SnSrK2S4 in I-42m was studied in PBEsol, where its low-frequency dielectric constant equals 10.

Within GW (G0W0 from r²SCAN), PdSe2Br6 in P-1 is found to have a theoretical energy gap of 2.4 eV.

Within LDA, HfTeSe in C2/m (P = 4 GPa) is found to have a volume of 24 A^3/atom.

Al4Ge in I4/m was studied in mBEEF, where its density of electronic states g(E) within roughly 0.2 eV on either side of the Fermi level equals 0.376 states/eV per atom.

In the lab, InAs (P63mc) shows a highest zone-centre phonon of 217.2 cm⁻¹ (nanostructure, 78 K, Raman scattering). Within PET-MAD-S 1.6+D3(BJ) (machine-learned potential), wurtzite indium arsenide in P63mc (+1.6% [0001] uniaxial strain) (remark: without LO-TO splitting) is found to have a highest-frequency Γ mode without LO–TO splitting of 212 1/cm.

GaCuPdCa in R3m was studied in WC, where its density of electronic states g(E) within roughly 0.2 eV on either side of the Fermi level equals 0.453 states/eV per atom and its Fermi-surface average of vF equals 7.453 10⁵ m/s.

Within PET-OMat-S (machine-learned potential), Hg2SeS in C2/m (remark: without LO-TO splitting) is found to have a highest-frequency Γ mode without LO–TO splitting of 317 1/cm.

Within HSE06, GaFe2MoN in P4/mmm (remark: doubtful) is found to have a theoretical energy gap of 0.0 eV.

Within HSE06, AuTi3 in P4/mmm (biaxial ε∥ = +1%, (001) plane) is found to have a min. optical phonon freq. at Γ (imag. as negative) of 101.8 1/cm.

Within HSE06, Zn3Rh2La in P6/mmm is found to have a density of electronic states g(E) within roughly 0.4 eV on either side of the Fermi level of 0.396 states/eV per atom.

Within HSE06, InNb2Hf2 in I4/mmm is found to have an E_f of -0.1 eV atom⁻¹.

Zn2Pb2S3Te in R3m (with the lattice vectors of Cd2Zn2S3Te) was studied in r²SCAN (remark: without LO-TO splitting), where its highest-frequency Γ mode without LO–TO splitting equals 376 1/cm.

Within N12, InPS3Se in P1 (+1.5% uniaxial strain along [001]) is found to have a strain energy of 0.317 meV/atom and an applied uniaxial stress (σ > 0 for tension) of 0.401 GPa.

Within HSE06, Zn3Pd2Mg in P6/mmm is found to have a B0 of 100 GPa.

Sb4S2Te3Se in Pm was studied in rVV10, where its volume equals 30 A^3/atom.

Within MS2, Sn4Ge3PbSi2 in R3m (remark: doubtful: it includes the strain energy of another functional's geometry) is found to have an E_f of 0.2 eV atom⁻¹.